When elpasolite Cs2LiYCl6 [Fm-3m] (at 1.5 GPa) is calculated with GGA-PBE (remark: without LO-TO splitting), the maximum zone-center phonon frequency (no LO-TO splitting) is 285 cm^-1. We ran MACE-MPA-0 (machine-learned potential) on α-gallium (uniaxially strained by -2.4% along [010], zero transverse strain) (remark: without LO-TO splitting) and found that its maximum zone-center phonon frequency (no LO-TO splitting) is 209 cm^-1. Experiment gives unstrained Ga (Cmce) a highest zone-centre phonon of 246 cm⁻¹ (Raman scattering). We ran DFT-LDA on α-NiS [P63/mmc] (+3.6% biaxial strain in the (0001) plane, other dimensions held) (remark: without LO-TO splitting) and found that its maximum zone-center phonon frequency (no LO-TO splitting) is 275 cm^-1. As measured, unstrained NiS (R3m) has a highest zone-centre phonon of 370 cm⁻¹ (Raman). We ran PET-OMat-S (machine-learned potential) on Ba3SeSi [P3m1] (remark: without LO-TO splitting) and found that its maximum zone-center phonon frequency (no LO-TO splitting) is 211 cm^-1. When zinc-blende AlP [F-43m] is calculated with r2SCAN+D3(BJ) (remark: without LO-TO splitting), the maximum zone-center phonon frequency (no LO-TO splitting) is 445 cm^-1. In experiments on AlP (F-43m), the zone-centre TO phonon is 439 cm⁻¹ (sphalerite, 298 K). When chalcopyrite cadmium silicon arsenide (+1.5% (001) biaxial strain) is calculated with PET-OMat-S+D3(BJ) (machine-learned potential) (remark: without LO-TO splitting), the maximum zone-center phonon frequency (no LO-TO splitting) is 384 cm^-1. We ran DFT-LDA on tausonite (STO) (remark: without LO-TO splitting) and found that its maximum zone-center phonon frequency (no LO-TO splitting) is 559 cm^-1. In experiments on it, the highest zone-centre phonon is 546.1 cm⁻¹ (cubic perovskite, single crystal, 300 K, FTIR reflectivity). When C3Ga2Hg3In [P-62m] is calculated with PET-MAD-S 1.6 (machine-learned potential) (remark: without LO-TO splitting), the maximum zone-center phonon frequency (no LO-TO splitting) is 761 cm^-1.